Calculated properties

fcc iridium was studied in DFT-r2SCAN, where its DOS near EF (about ±0.4 eV) equals 0.923 states/eV per atom, its modulus of rigidity (Hill average) equals 237.0 GPa, its E_Hill equals 588.7 GPa, its C11 equals 638.4 GPa, its C12 equals 251.0 GPa and its C44 equals 271.2 GPa. When it is measured, the shear modulus is 209 GPa (polycrystal, 298 K), the Young's modulus is 517 GPa, the C11 is 580 GPa (single crystal, 300 K), the C12 is 249 GPa (fcc) and the C44 is 270 GPa (0 K).
Within DFT-PBE, Cu substituting for Ni in PdNiGeSi [Pmm2] (25% Cu) is found to have a DOS near EF (about ±0.4 eV) of 0.352 states/eV per atom.